[SCAN] CaAl2Se4 (I422, tetragonal): electron effective mass = 0.41 electron masses
[r2SCAN+SOC] Ca2MgAu(110) surface (P4/mmm, tetragonal), 7.6 Å film: surface energy = 0.66 J/m²
[BLYP] HfZrNb2Sn2(100) surface (I4mm, tetragonal), 4.0 Å film: density of states within about 0.2 eV of the Fermi level = 1.372 states/eV per atom
[vdW-DF-cx] Hf2ZnC (P63/mmc), B substituting for C, 1 in 8: density of states within about 0.4 eV of the Fermi level = 0.625 states/eV per atom
[GAM] BaYCuSe3 (Cmcm, orthorhombic): calculated widest gap near the Fermi level = 1.118 eV, calculated gap between filled and empty levels = 1.118 eV
[evGW0@r2SCAN] CdI2-type calcium iodide, nanosheet, 2 layers: calculated band gap = 7.33 eV; vs lab value: bulk CaI2 (P-3m1): band gap 6.0 eV
[r²SCAN] Au2Ga2Sb (P63/mmc), (0001) surface, 19.2 Å film: surface energy = 0.64 J/m²
[r²SCAN] ordered ScTe0.5Se0.5(11-20) surface (P63/mmc, hexagonal), 9.7 Å film: mean distance to the nearest neighbour = 2.675 Å, distance between the film's outermost nuclei = 8.494 Å, shortest distance between two atoms = 2.566 Å
[r2SCAN+SOC] Cu4Al3 (R3): density of states within about 0.4 eV of the Fermi level = 0.257 states/eV per atom
[r²SCAN] BaRh2In(10-10) surface (R-3m, rhombohedral), 4.0 Å film: calculated band gap = 0.00 eV
[HSE06] Mo6IrCu (Pm-3, cubic), neutral iridium vacancy (V_Ir), 32-atom cell, from the pure elements (remark: doubtful: it includes the strain energy of another functional's geometry): formation energy = 3.73 eV
[r²SCAN] Nb3Mo3SnGe (R3, rhombohedral), neutral nitrogen at an interstitial site (N_i), 32-atom cell: largest shift of a host atom = 0.310 Å
[r2SCAN+rVV10] Al3InB4Sb6As2 (Cm, monoclinic): density of states within about 0.4 eV of the Fermi level = 0.076 states/eV per atom, energy of mixing from In2B2Sb3As and Al2B2Sb3As in the P3m1 structure = 3.739 meV/atom
[HSE06] gallium antimonide, substitutional zirconium impurity at the gallium site (Zr_Ga), 1 in 16: calculated widest gap near the Fermi level = 0.862 eV, calculated gap between filled and empty levels = 0.000 eV; vs lab value: undoped GaSb (zinc-blende, F-43m): band gap 0.68 eV (direct)
[HISS+SOC] Sb2SeTe2 (P-1, triclinic), nanosheet, 2 layers: calculated band gap = 0.54 eV; vs lab value: bulk Sb2SeTe2 (alloy, R-3m): band gap 0.38 eV (4.2 K, infrared transmission)
[AM05] Sc5Pd2Au (I4/mcm, tetragonal), substitutional hafnium impurity at the scandium site (Hf_Sc) (12-fold site), 1 in 20 (remark: doubtful: it includes the strain energy of another functional's geometry): substitution energy = 0.52 eV
[r²SCAN] ordered MgS0.25Te0.75 (Pmm2, orthorhombic), substitutional chlorine impurity at the sulfur site (Cl_S), 1 in 4: substitution energy = 1.59 eV
[rev-vdW-DF2] Ru2CoNi2Al5 (P4mm, tetragonal): density of states within about 0.2 eV of the Fermi level = 0.394 states/eV per atom
[optPBE-vdW] Pd2AuAg2In2(100) surface (C2/m, monoclinic), 9.1 Å film: calculated band gap = 0.00 eV
[SOGGA] Co9PdB4P2 (Cmme), middle pair (remark: doubtful: it includes the strain energy of another functional's geometry): interaction energy of the pair (negative for attraction) = -0.149 eV
[LDA] MgY2Se3(110) surface (I4/mmm, tetragonal), 11.2 Å film (remark: doubtful: it includes the strain energy of another functional's geometry): surface energy = 0.70 J/m²
[HSE06+D3] Bi6Se2S4Te3 (Cm, monoclinic): energy of mixing from Bi2Se2Te and Bi2S2Te in the R3m structure = 3.998 meV/atom
[r²SCAN] Cs2ScCl5 (P4/mmm, tetragonal), substitutional selenium impurity at the chlorine site (Se_Cl) (6-fold site), 1 in 20: net spin moment of the cell = 1.001 μB, largest spin moment on one atom = 0.470 μB
[LAK] InAlAsSb (P3m1, trigonal): calculated widest gap near the Fermi level = 0.282 eV, calculated gap between filled and empty levels = 0.282 eV